DFT results

Within RPBE, PbGe3 (P-6m2, No. 187) is found to have a density of states within about 0.2 eV of the Fermi level of 0.180 states/eV per atom.

CrNiSe2 (P-3m1, No. 164) (+1.6% axial strain in the [1-100] direction) was studied in r2SCAN meta-GGA, where its density of states within about 0.2 eV of the Fermi level equals 0.304 states/eV per atom, its spin polarisation near the Fermi level equals 97.54 % and its largest spin moment on one atom equals 3.011 μB.

Within DFT-LDA, ZrC (P63/mmc) is found to have a density of states within about 0.2 eV of the Fermi level of 0.106 states/eV per atom.

Within SCAN, epsilon-dititanium nitride (P42/mnm, No. 136) is found to have a density of states within about 0.2 eV of the Fermi level of 0.461 states/eV per atom.

TaWMo2P4 (Pmm2, No. 25) (-1.6% (001) biaxial strain) was studied in revPBE+SOC, where its density of states within about 0.2 eV of the Fermi level equals 0.375 states/eV per atom.

Bi2MnFeO6 (R3, No. 146) ((0001)-plane biaxial strain: +3%, cell clamped out of plane) was studied in DFT-LDA, where its density of states within about 0.2 eV of the Fermi level equals 0.481 states/eV per atom, its spin polarisation near the Fermi level equals -92.08 % and its largest spin moment on one atom equals 3.520 μB.

Within DFT (PBE), Ta3W4 (R3) is found to have a density of states within about 0.2 eV of the Fermi level of 0.645 states/eV per atom.

gamma-TiCu (P4/nmm) (-1% uniaxial strain along [001]) was studied in DFT (PBEsol), where its density of states within about 0.2 eV of the Fermi level equals 0.610 states/eV per atom and its mean Fermi velocity equals 3.630 10⁵ m/s.

Within DFT (PBE), a nanosheet of zirconium ditelluride (ZrTe2) (uniaxial Δa/a_0 = +1% at fixed transverse dimensions, with a the shortest lattice vector) is found to have a density of states within about 0.2 eV of the Fermi level of 0.286 states/eV per atom, an energy relative to the unstrained cell of 0.228 meV/atom and a uniaxial stress, positive in tension of 0.335 N/m.

SrAuSi3 (I4mm, No. 107) was studied in r2SCAN meta-GGA, where its density of states within about 0.2 eV of the Fermi level equals 0.228 states/eV per atom.

Within DFT (PBEsol), TaNb2W4Al (P4/mmm) is found to have a density of states within about 0.2 eV of the Fermi level of 0.855 states/eV per atom.

Within DFT (PBE), CsCl-type cobalt monosilicide (Pm-3m, No. 221) is found to have a density of states within about 0.2 eV of the Fermi level of 0.814 states/eV per atom, a spin polarisation near the Fermi level of -57.54 % and a largest spin moment on one atom of 0.619 μB.

Within DFT-LDA, Ga2NSb (P-4m2, No. 115) is found to have a density of states within about 0.2 eV of the Fermi level of 0.445 states/eV per atom and a mean Fermi velocity of 6.522 10⁵ m/s.

orthorhombic nickel germanide (Pnma, No. 62) (+1% axial strain in the [010] direction) was studied in DFT-LDA, where its density of states within about 0.2 eV of the Fermi level equals 0.268 states/eV per atom, its energy relative to the unstrained cell equals 0.591 meV/atom and its uniaxial stress, positive in tension equals 1.086 GPa.

Within PW91, BiTaSe4 (Cmmm, No. 65) is found to have a density of states within about 0.2 eV of the Fermi level of 0.219 states/eV per atom.

rock-salt nickel oxide was studied in DFT (PBEsol) (remark: not the ground state), where its density of states within about 0.2 eV of the Fermi level equals 0.740 states/eV per atom, its mean Fermi velocity equals 3.061 10⁵ m/s, its spin polarisation near the Fermi level equals -7.22 % and its largest spin moment on one atom equals 1.322 μB. Experimentally, it has an ordered moment of 1.94 μB (for Ni, at 2 K, by neutron diffraction, on a powder).